Calculated properties

r²SCAN gives tetragonal AcCd2Zn2 [I4/mmm] a V/N of 23.5 Å³/atom. r2SCAN+rVV10 gives ZnIr2Te4 [Fd-3m] a V/N of 25.0 Å³/atom. r²SCAN predicts that VMoO5 [P4/n] has a V/N of 13.2 Å³/atom. Measurements on VMoO5 (P4/n) find a volume of 13.30 Å³/atom (diffraction). rev-vdW-DF2 predicts that BiSe [I4/mmm] has a V/N of 30.3 Å³/atom. Measurements on BiSe (Fm-3m) find a volume of 26.87 Å³/atom (diffraction). HSE06 gives HgGa2GeP4 [Pmn21] a V/N of 21.3 Å³/atom. r²SCAN gives orthorhombic HgAsP [Pna21] a V/N of 25.1 Å³/atom. r²SCAN gives NiPtS2 [P42/m] a V/N of 15.9 Å³/atom. r2SCAN+rVV10 gives rhombohedral TlYS2 [R-3m] a V/N of 25.8 Å³/atom. r2SCAN+rVV10 predicts that rock-salt HgTe [Fm-3m] has a V/N of 27.6 Å³/atom. Experiment gives HgTe (F-43m) a volume of 33.70 Å³/atom (diffraction). r2SCAN+rVV10 predicts that orthorhombic La4RuN5 [Immm] has a V/N of 16.6 Å³/atom. HSE06 predicts that orthorhombic MgAlSbTe [Pna21] has a V/N of 31.7 Å³/atom. r²SCAN predicts that LiBO2 [P21/c] has a V/N of 9.2 Å³/atom. In experiments on LiBO2 (P21/c), the volume is 9.26 Å³/atom (diffraction).